Computed values

Compound, Space group, System, Theory, Remark, Highest phonon wavenumber at q = 0 (without LO–TO splitting) [cm⁻¹], experiment
ordered YOBr0.5I0.5, P4mm, strained +4.5% in shear between [110] and [001], r2SCAN+D3(BJ), without LO-TO splitting, 531, -
SiF4, I-43m, 4 GPa, HSE06+D3, without LO-TO splitting, 989, -
ordered Zr0.5Ti0.5Te2, P2/m, "uniaxial strain ∥ [001]: -3%, transverse dimensions constant", HSE06+D3(BJ), without LO-TO splitting, 290, -
B3AlSb4, Pm, -, PET-OMat-S+D3(BJ) (machine-learned potential), without LO-TO splitting, 578, -
Ga2Al3P2Sb3, R3m, at 1.5 GPa, r2SCAN, without LO-TO splitting, 392, -
Heusler MnCo2Sn, -, strained +3.38% in shear between [110] and [001], PET-OMat-S (machine-learned potential), without LO-TO splitting, 257, -
thortveitite-type In2Si2O7, -, "ε_[001] = -1%, uniaxial", r2SCAN, without LO-TO splitting, 1158, unstrained In2Si2O7 (C2/m): highest zone-centre phonon = 1175 cm⁻¹ (infrared spectroscopy)
Sn2TiSe4Te2, C2/m, -, rVV10, doubtful: it relaxed to a cell whose proportions differ from the given one's by over 8%; without LO-TO splitting, 229, -
Nb2Fe, I4/mcm, -, r2SCAN, without LO-TO splitting, 308, -
Ti3VCN, Imm2, -, PBEsol, without LO-TO splitting, 719, -
β-BiAsO4, -, -, PET-OMAD-S (machine-learned potential), without LO-TO splitting, 759, -
Mn2FeIn, P4/mmm, -, PBEsol, without LO-TO splitting, 297, -
ordered Si0.5Ge0.5, Fmmm, 2 GPa, Tersoff (force field), doubtful: it relaxed to a cell whose proportions differ from the given one's by over 8%; without LO-TO splitting, 546, "Si0.5Ge0.5 (diamond-type random alloy, Fd-3m): highest zone-centre phonon = 490 cm⁻¹ (film, 300 K, Raman scattering)"
Al2PAsO8, Cmmm, strained +3.6% in shear between [001] and [100], HSE06, without LO-TO splitting, 915, -
YRhH6, R-3m, -, PET-MAD-S 1.6 (machine-learned potential), without LO-TO splitting, 2092, -
HfAg2Au, I4/mmm, constrained to the TiAg2Au lattice, PBEsol, without LO-TO splitting, 196, -